Calculated properties

With r2SCAN with spin-orbit coupling in second variation, we obtain for MnFe4 (Fmmm) a μ_orb of the most magnetic atom (r2SCAN) of 0.000 Bohr magnetons.

Calculations on AlMo2(BO3)3 (P321) with r2SCAN+U yield a maximum on-site magnetic moment of 1.80 Bohr magnetons, a saturation magnetization of 0.00 T and an energy change from FM to the most stable non-FM ordering of -10 meV per magnetic atom.

With r2SCAN, we obtain for the Co6RhPd(110) surface (Fm-3m) a surface formation energy of 2.42 J/m2.

With r2SCAN, we obtain for B2 MgAu an E_form of -0.61 eV/atom.

With AFQMC on cohesion (with the RPA's size correction), we obtain for MgBe4CN2 (R-3m) an AFQMC atomization energy per atom of 4.98 eV/atom and a ratio of the correlation contribution to the total cohesive energy of 31 %.

Calculations on Ti4OsCu (Cmmm) with HSE06+D3 yield an atomic volume of 14.3 Å³ per atom.

With PBEsol+DMFT at 600 K with a fixed double counting, paramagnetic, we obtain for La2FeNiSi2 (P-4m2) (double counting: fixed, kelvin: 600) a PM-state E_gap (DMFT) of 0.0 eV, a mass enhancement m*/m from DFT+DMFT of 2.30, a DMFT Sommerfeld coefficient per mole of formula units of 33.1 mJ/(mol K²), a largest PM-state long-lived site magnetic moment along one axis calculated with DMFT of 1.10 Bohr magnetons and a maximum DMFT instantaneous local moment √⟨m_z²⟩ of 1.99 Bohr magnetons.

With r2SCAN, we obtain for the Co6NiGe(111) surface (Fm-3m) a surface formation energy of 1.75 J/m2.

With r2SCAN, we obtain for the V2Sn(110) surface (I4/mmm) a surface formation energy of 1.45 J/m2.

Calculations on CuSc2O3(TeO3) (Pbca) with r2SCAN+rVV10 yield an E_form of -2.40 eV/atom.

With PBEsol, we obtain for holmium vanadate (I41/a) a bulk modulus B of 161 GPa. Measurements on it find a bulk modulus of 160 GPa (powder, high-pressure XRD in argon).

Calculations on KV4S8 (P-6m2) with r2SCAN yield an atomic volume of 22.7 Å³ per atom.